Simulation summary

Ca5NbO6 (C2/m) | HSE06 | volume 13 Å³/atom
AgPt5 (C2/m) | PET-OMat-S (machine-learned potential) | volume 16 Å³/atom
MgCuAl4 (C2/m) | MACE-MPA-0 (machine-learned potential) | volume 16 Å³/atom
Sn2Pb3Si3 (Cmm2), +1% biaxial strain in the (001) plane | HSE06 | volume 31 Å³/atom
SrMgAg5 (I-4m2), uniaxial strain ε = +0.75% along [001] | HSE06 | volume 21 Å³/atom
Cu2TiSTe2 (C2/m) | r2SCAN | volume 22 Å³/atom
Sr2PbSe3 (P-3m1) | MACE-MPA-0 (machine-learned potential) | volume 31 Å³/atom
vacancy-ordered double perovskite K2RuBr6 | SevenNet-l3i5 (machine-learned potential) | volume 32 Å³/atom
lithium oxide (Fm-3m), uniaxial strain ε = +3% along [111] | LDA | volume 8 Å³/atom; vs lab value: unstrained Li2O (Fm-3m): volume 8.18 Å³/atom (diffraction)
yttrium indium oxide (R3c) | HSEsol | volume 13 Å³/atom; vs lab value: YInO3 (P63cm): volume 13.86 Å³/atom (diffraction)
InGaO2 (R-3m) | r2SCAN | volume 13 Å³/atom
SrYPt2Zn (F222) | AM05 | volume 22 Å³/atom
PdCu3N (Pm-3m) | r2SCAN | volume 11 Å³/atom
K2CaZrS4 (P2/m) | HSE06 | volume 25 Å³/atom
BaSr2CaSe4 (Cmmm) | PBEsol0+SOC | volume 30 Å³/atom
Na2ZnSiS2Se2 (Fmm2), under biaxial strain of +1.2% in the (010) plane | PET-OMAD-S (machine-learned potential) | volume 24 Å³/atom